DFT results

r2SCAN meta-GGA run on SnThI (P4/nmm) finished: average volume per atom = 33 Å³ per atom
r2SCAN meta-GGA run on AgLuS2 (P21/c) finished: incompressibility = 58 GPa
DFT (PBE) run on SmSiO2N (P4/mmm) finished: density ρ = 7.45 g cm⁻³, formation energy with respect to competing phases = 330 meV/atom
r2SCAN+rVV10 run on MnSeI (C2/m) (remark: the magnetic order is undecided) finished: max. atomic moment = 3.92 μ_B, μ_0M_s = 0.57 T, Fermi-level spin polarization magnitude = 100 %, ferromagnetic stabilization energy relative to the lowest competing magnetic order = 3 meV per magnetic atom
r2SCAN meta-GGA run on bismuth niobate (Pnc2) finished: density ρ = 7.38 g cm⁻³, formation energy with respect to competing phases = 37 meV/atom, energy of cohesion = 5.61 eV per atom [measured: BiNbO4 (phase not stated): density 7.297 g/cm³ (from XRD lattice parameters)]
r2SCAN+U run on CrRb2Br2Cl2 (Cmce) finished: incompressibility = 18 GPa
r2SCAN meta-GGA run on BaPa2O6 (P4/mmm) finished: static dielectric constant = 20
r2SCAN+D4 run on ZrYCl7 (R3) finished: density ρ = 2.67 g cm⁻³
DFT (PBE) run on GaZr2N (P63/mmc) finished: density ρ = 6.79 g cm⁻³, formation energy with respect to competing phases = 20 meV/atom, energy of cohesion = 6.24 eV per atom, density of states at the Fermi level = 0.32 per eV per atom
DFT (PBE) run on ZrSi2 (Cmcm) finished: average volume per atom = 17 Å³ per atom [measured: volume 16.71 Å³/atom (diffraction)]
r2SCAN meta-GGA run on Co2CsSe2 (I4/mmm) finished: density ρ = 5.81 g cm⁻³, formation energy with respect to competing phases = 68 meV/atom, energy of cohesion = 3.65 eV per atom
r2SCAN meta-GGA run on CoTi3B2 (Amm2) finished: average volume per atom = 12 Å³ per atom